Computed values

GGA-PBE run on Ge2O5Sc2 [P-3m1, trigonal] finished: computed smallest direct gap = 1.005 eV
HSE run on ordered SnS0.5Se1.5 [Pm, monoclinic], +0.8% [001] uniaxial strain (remark: doubtful: the k-points may have missed a band edge, or a crossing of bands) finished: computed smallest direct gap = 1.475 eV
GGA-PBE run on ordered Hf0.5Zr0.5S2 [I-4m2, tetragonal] finished: computed smallest direct gap = 0.998 eV
B3LYP run on wurtz-stannite AgCd2GaS4 finished: computed smallest direct gap = 2.538 eV; vs measured: optical gap = 2.15 eV (orthorhombic, 300 K)
PBE+D3(BJ) run on CuInP2Se6 [P-31c] finished: computed smallest direct gap = 0.175 eV
GFN1-xTB (tight binding) run on α-PbO2-type titania, biaxially strained by +1.2% in the (010) plane finished: computed smallest direct gap = 1.999 eV; vs measured: unstrained TiO2 (anatase, I41/amd): smallest direct gap = 3.98 eV (experiment quoted from earlier work)
PBE0 run on BiNNa6 [P-6m2, hexagonal] finished: computed smallest direct gap = 0.547 eV
HSE run on Ge2O6Sn [C222, orthorhombic], pressure: 4 GPa finished: computed smallest direct gap = 4.661 eV
HSE run on Li3VO4 [Pnma] finished: computed smallest direct gap = 5.599 eV; vs measured: Li3VO4 (Pmn21): optical gap = 3.87 eV (single crystal, UV-visible transmission edge)
r²SCAN run on cubic potassium antimonide, pressure: 2 GPa finished: computed smallest direct gap = 1.806 eV; vs measured: K3Sb (cubic, Fm-3m): band gap = 1.4 eV (p-type)
HSE06@PBE run on high-temperature clinoenstatite (magnesium metasilicate), +1% uniaxial deformation along [100], cell otherwise fixed finished: computed smallest direct gap = 6.471 eV; vs measured: unstrained MgSiO3 (enstatite, Pbca): band gap = 8.8 eV (300 K, normal-incidence specular reflectance)
GGA-PBE run on LiAgO [I4/mmm], started as I4/mmm finished: computed smallest direct gap = 1.681 eV
GW (G0W0@PBE) run on β-MgCl2 [P-3m1] finished: computed smallest direct gap = 8.217 eV; vs measured: MgCl2 (R-3m): band gap = 7.5 eV (estimated from Cl K X-ray emission and absorption spectra)
PBEsol0 run on ordered Sn0.125Si0.875 [Amm2, orthorhombic], biaxially strained by +2% in the (001) plane finished: computed smallest direct gap = 1.528 eV
PBEsol+U run on Pb3ZrTi2O9 (lead zirconium titanium oxide) [Cmmm, orthorhombic] finished: computed smallest direct gap = 2.413 eV
HSE03 run on GaIn4P4As [R3m] finished: computed smallest direct gap = 0.717 eV